First-principles data

compound & symmetry & case & method & remark & result & experimental value \\
\hline
polar orthorhombic (Pca21) ZrO2 with Ba on 3.12% of the cation sites and compensating vacancies on 1.56% of the O sites & - & (001) film at -2% biaxial strain, one quasi-random Zr31BaO63 cell & r2SCAN+rVV10 & not checked against measurements & unit-cell parameter a 5.186 Å; unit-cell parameter b 4.961 Å; c-axis lattice parameter 5.178 Å & - \\
9R lithium & #166 & - & DFT-PBEsol & - & hexagonal lattice constant a 3.057 Å; c_hex 22.479 Å & - \\
InY3C & #221 & - & DFT-r2SCAN & - & a-axis lattice constant 4.919 Å & a = 4.902 Å (single crystal, single-crystal diffraction) \\
In-doped wurtzite Ga0.75Sc0.25N with In on 4.17% of cation sites & - & fully relaxed, single Ga34Sc12In2N48 SQS & DFT-HSE06 & not checked against measurements & unit-cell parameter a 3.286 Å; c-axis lattice parameter 5.225 Å & - \\
w-AlN:In with In at 8.33% of cation sites, located in every other (0001) cation plane & - & Al44In4N48 supercell, cell shape and volume relaxed to zero stress & DFT-r2SCAN & not checked against measurements & unit-cell parameter a 3.142 Å; c-axis lattice parameter 5.046 Å & - \\
L12 InMg3 & - & - & RPBE & - & a-axis lattice constant 4.556 Å & - \\
Ca+Si co-substituted rocksalt AlN (cation-site fractions: 16.7% Ca, 16.7% Si) & - & fully relaxed, single Al32Ca8Si8N48 SQS & DFT-r2SCAN & not checked against measurements & unit-cell parameter a 4.268 Å & - \\
wurtzite-type AlN with indium substituted on 12.5% and lanthanum on 12.5% of the cation sites & - & fully relaxed, single Al36In6La6N48 SQS & DFT-HSE06 & not checked against measurements & unit-cell parameter a 3.263 Å; c-axis lattice parameter 5.208 Å & - \\
wurtzite ZnO:Mg with 50% cation substitution and Mg columns running along the c axis & - & Zn24Mg24O48 supercell, cell shape and volume relaxed to zero stress & DFT-PBEsol & not checked against measurements & unit-cell parameter a 3.255 Å; c-axis lattice parameter 5.156 Å & - \\
polar orthorhombic (Pca21) ZrO2 with Fe on 12.5% of the cation sites and compensating vacancies on 3.12% of the O sites & - & stress-free, one quasi-random Zr28Fe4O62 cell & DFT-HSE06 & not checked against measurements; the polar phase is strongly distorted & unit-cell parameter a 5.266 Å; unit-cell parameter b 5.043 Å; c-axis lattice parameter 5.081 Å & - \\
layered hexagonal (held flat) AlN with Mg on 8.33% of the cation sites and O on 8.33% of the anion sites & - & stress-free, one quasi-random Al44Mg4N44O4 cell & DFT-PBEsol & not checked against measurements & unit-cell parameter a 3.315 Å; c-axis lattice parameter 4.159 Å & - \\
Re3B & #63 & - & DFT-r2SCAN & the lattice has imaginary phonons at 295 K in one or more functionals & a-axis lattice constant 2.8972 Å; b-axis lattice constant 9.3407 Å; c-axis lattice parameter 7.280 Å & a = 2.89, b = 9.313, c = 7.258 Å (diffraction, on the paper's own axes) \\
Sc-substituted AlN in the rocksalt structure (Sc cation-site fraction 50%) & - & fully relaxed, single Al24Sc24N48 SQS & DFT-PBEsol & - & unit-cell parameter a 4.284 Å & - \\
Na2HgPb & Cmcm & axes c < b < a & DFT-r2SCAN & - & a-axis lattice constant 9.645 Å; b-axis lattice constant 7.896 Å; c-axis lattice parameter 6.055 Å & - \\
layered hexagonal phase of AlN containing calcium at 8.33% and silicon at 8.33% of the cation sites, constrained to stay flat & - & pinned to the wurtzite polymorph's (0001) surface mesh, biaxial in-plane strain of +2%, cation disorder from a single Al40Ca4Si4N48 SQS & DFT-r2SCAN & not checked against measurements & unit-cell parameter a 3.208 Å; c-axis lattice parameter 4.370 Å & - \\
ZrO2 with molybdenum on 12.5% of its cation sites and charge-compensating vacancies on 6.25% of its cation sites, in the polar orthorhombic Pca2_1 phase & - & fully relaxed, single Zr26Mo4O64 SQS & DFT-PBEsol & not checked against measurements & unit-cell parameter a 5.288 Å; unit-cell parameter b 5.032 Å; c-axis lattice parameter 5.080 Å & - \\
layered hexagonal (held flat) Al0.67Sc0.33N with Ca on 12.5% of the cation sites and compensating vacancies on 4.17% of the N sites & - & stress-free, one quasi-random Al26Sc16Ca6N46 cell & DFT (LDA) & not checked against measurements & unit-cell parameter a 3.479 Å; c-axis lattice parameter 4.347 Å & - \\
Mg-Si codoped zincblende AlN with 25% and 25% of the cations replaced, respectively & - & fully relaxed, single Al24Mg12Si12N48 SQS & r2SCAN+rVV10 & not checked against measurements & unit-cell parameter a 4.385 Å & - \\
Zn-Ti codoped zincblende GaN with 4.17% and 4.17% of the cations replaced, respectively & - & fully relaxed, single Ga44Zn2Ti2N48 SQS & DFT-r2SCAN & not checked against measurements & unit-cell parameter a 4.508 Å & - \\
perovskite phase of CaZrO3 & - & (001) film at +3% biaxial strain, space group Cc, pseudocubic axes a ≤ b & DFT (LDA) & not checked against measurements & cell parameter a 4.073 Å; b lattice parameter 4.073 Å; c-axis lattice constant 3.927 Å; V_f.u. 65.09 Å³; average bond angle at anions shared by neighboring octahedra 146.2 deg; maximum absolute deviation of the lattice angles α, β, γ from 90° 1.6 deg & - \\
ditantalum nitride & #162 & - & DFT-r2SCAN & - & a-axis lattice constant 5.297 Å; c-axis lattice parameter 4.936 Å & a = 5.255, c = 4.919 Å (trigonal) \\
GaAu2Mg & #194 & - & DFT-r2SCAN & - & a-axis lattice constant 4.385 Å; c-axis lattice parameter 8.687 Å & a = 4.402, c = 8.54 Å (297 K, X-ray diffraction) \\
wurtzite-type GaN with lithium substituted on 2.08% and titanium on 4.17% of the cation sites & - & fully relaxed, single Ga45Ti2LiN48 SQS & DFT (LDA) & not checked against measurements & unit-cell parameter a 3.159 Å; c-axis lattice parameter 5.136 Å & - \\
epsilon-Sn2Au & - & c > b > a & DFT-r2SCAN & - & a-axis lattice constant 6.947 Å; b-axis lattice constant 7.071 Å; c-axis lattice parameter 12.050 Å & a = 6.86 Å (oP24, on the paper's own axes) \\
Pca2₁ Hf0.5Zr0.5O2 with 6.25% Ti on the cation sites & - & (111)-oriented film at -1% biaxial strain, single Hf15Zr15Ti2O64 special quasirandom structure & DFT (LDA) & not checked against measurements & unit-cell parameter a 5.163 Å; unit-cell parameter b 4.957 Å; c-axis lattice parameter 4.980 Å & - \\
wurtzite GaN doped with Sc (25% of all cation sites), with the dopants filling adjacent c-planes in sequence & - & Ga36Sc12N48 supercell, cell shape and volume relaxed to zero stress & DFT-HSE06 & - & unit-cell parameter a 3.259 Å; c-axis lattice parameter 5.267 Å & - \\
wurtzite-type AlN with magnesium substituted on 4.17% and titanium on 4.17% of the cation sites & - & fully relaxed, single Al44Mg2Ti2N48 SQS & DFT (LDA) & not checked against measurements & unit-cell parameter a 3.108 Å; c-axis lattice parameter 4.948 Å & - \\
Al0.75Sc0.25N in the flat-layer P6_3/mmc-type hexagonal structure (planarity imposed), 8.33% of cation sites occupied by La & - & pinned to the wurtzite polymorph's (0001) surface mesh, biaxial in-plane strain of -2%, cation disorder from a single Al32Sc12La4N48 SQS & DFT-r2SCAN & not checked against measurements & unit-cell parameter a 3.230 Å; c-axis lattice parameter 5.119 Å & - \\
rutile TiO2 with 1 Al for Ti and 1 F for O in 8 formula units & - & lowest arrangement found, (101) film clamped to the lattice of MoO2, space group P1, the ideal rutile cell's axes & DFT-PBEsol & not checked against measurements; for one orientation of the dopants & cell parameter a 4.649 Å; b lattice parameter 4.846 Å; c-axis lattice constant 2.899 Å; V_f.u. 32.62 Å³; maximum absolute deviation of the lattice angles α, β, γ from 90° 2.4 deg & - \\
wurtzite AlN with La on 8.33% of the cation sites & - & (0001) film at +2% biaxial strain, one quasi-random Al44La4N48 cell & DFT-PBEsol & not checked against measurements & unit-cell parameter a 3.250 Å; c-axis lattice parameter 5.004 Å & - \\
zinc blende AlN doped with 66.7% Sc on the cation sites & - & fully relaxed, single Sc32Al16N48 SQS & DFT (LDA) & - & unit-cell parameter a 4.649 Å & - \\
TiO2 in the rutile structure with Y on 1 of the Ti sites and F on 1 of the O sites in 8 formula units & - & lowest in energy of the arrangements tried, relaxed to σ_ij = 0, Cm space group, indexed on the ideal rutile cell with a ≤ b & DFT (LDA) & not checked against measurements & cell parameter a 4.635 Å; b lattice parameter 4.635 Å; c-axis lattice constant 2.997 Å; V_f.u. 32.17 Å³; maximum absolute deviation of the lattice angles α, β, γ from 90° 2.5 deg & - \\